First-principles data

Calculations on YCu2ScTe4 [P2/m] with HSE yield a volume per atom of 27.6 A^3/atom.

With r²SCAN, we obtain for the (0001) surface of Sc6NpO12 [R-3] an ionization potential (IP) of 6.06 eV.

Calculations on Sr2VO(PO4)2 [Cc] with r²SCAN yield a calculated band gap of 0.95 eV.

Calculations on Na4CoO3 [Cc] with r²SCAN+U yield a volume per atom of 14.5 A^3/atom. As measured, it has a volume of 14.67 Å³/atom (diffraction).

Calculations on TiRhGe [Ima2] with r²SCAN yield an elongation of the Wulff shape of 1.02, a degree of flatness of the equilibrium particle shape of 1.05, an area fraction of the dominant facet family in the Wulff shape of 34.4 %, an area-weighted mean surface energy from the Wulff construction of 1.75 J/m², a 5 nm particle formation energy of -0.628 eV/atom and a degree of sphericity of the equilibrium crystal habit of 0.95.

Calculations on CdSc2O4 [Fd-3m] with HSE yield a calculated band gap of 4.49 eV.

With HSE, we obtain for BaMgO2 [P3121] a magnetic moment of 0.00 μ_B/atom.

With HSE, we obtain for CuZn3InS5 [P1] a calculated lowest direct bandgap of 2.19 eV, a calculated band gap with SOC of 2.18 eV, a ρ of 4.31 g/cm^3 and a decomposition energy (negative if stable) of 9 meV atom⁻¹.

Calculations on Nb2SiTe4 [P-1] with r²SCAN+D4 yield a volume per atom of 26.1 A^3/atom.

With HSE, we obtain for Ba4Bi2O [I4mm] a calculated lowest direct bandgap of 1.07 eV and a calculated band gap with SOC of 0.49 eV.

With r²SCAN, we obtain for AgZn2InTe4 [I-4] (remark: no self-trapped carrier was found) a self-trapped hole (STH) binding energy of 0.00 eV.

With r²SCAN+D4, we obtain for Bi2GeTe4 [R-3m] a magnetic moment of 0.00 μ_B/atom.

With RPBE, we obtain for CaCu4Ga2 [P4_2/mnm] (remark: −0.14 eV on another face) a nitrogen adsorption energy calculated with the RPBE functional of -0.36 eV.

With r²SCAN's harmonic phonons, and in part a learned potential's expansion of a structure that it relaxed and DFT didn't, we obtain for ZnAlAsSe [R3m] a band-gap ZPR with r2SCAN phonons of -100 meV, a band gap renormalization at 300 K relative to the static lattice (r2SCAN phonons) of -207 meV and a temperature derivative of the energy gap at T ≈ 300 K, with r²SCAN phonons of -0.528 meV/K.

Calculations on chalcopyrite BeGeAs2 with HSE yield a calculated lowest direct bandgap of 1.69 eV.

Calculations on CuAl3As2Te2 [P-4m2] with HSE yield a formation energy per atom of -0.55 eV/atom.

Calculations on MgCdZn2Te4 [I-4] with r²SCAN yield an electronic contribution to the dielectric constant from r2SCAN of 6.91.

Calculations on ThCo2Ni3 [Cmmm] with revTPSS yield a maximum on-site magnetic moment of 1.31 Bohr magnetons, a volume magnetization μ0M of 0.44 T, a spin polarization ratio at the Fermi energy (absolute value) of 40 % and a ferromagnetic stabilization energy relative to the lowest competing magnetic order of 11 meV per magnetic atom.

With r²SCAN+rVV10, we obtain for BiScSe3 [Pnma] a magnetic moment of 0.00 μ_B/atom.

Calculations on Ba5Y8Mn4O21 [I4/m] (gap: HSE06, wavelength: 589, thickness: 500) with an independent-particle absorption spectrum (r²SCAN+U, shifted to HSE06's gap) yield a calculated offset of the absorption edge above Eg of 0.81 eV, a 589 nm refractive index of 2.04 and a birefringence (λ = 589 nm) of 0.029.

Calculations on AgIn2AsS2 [I-4m2] with HSE yield a calculated lowest direct bandgap of 0.80 eV.

With r²SCAN, we obtain for Y3InC [Pm-3m] (face: (1 1 0)) a surface energy γ of the (110) face with its energetically favored termination of 1.32 J/m² and a work function of the most stable (110) termination of 2.90 eV.

With r²SCANh, we obtain for WCd8Ge7P16 [I-4] a maximum on-site magnetic moment of 0.89 Bohr magnetons and a volume magnetization μ0M of 0.03 T.

With HSE, we obtain for AgZnInTe3 [C222_1] (carriers: holes) a HSE06 hole effective mass along the lightest direction of 0.40 mₑ, a HSE06 hole effective mass along the heaviest direction of 0.52 mₑ, an assured DOS mass md* for holes from HSE06 of 0.46 mₑ, a p-type Fermi surface complexity factor calculated with the HSE06 hybrid functional of 1.0, an assured Nv*K* for holes (HSE06) of 1.0 and a smallest HSE06 direct gap between the top two valence bands near the band edge of 0.03 eV.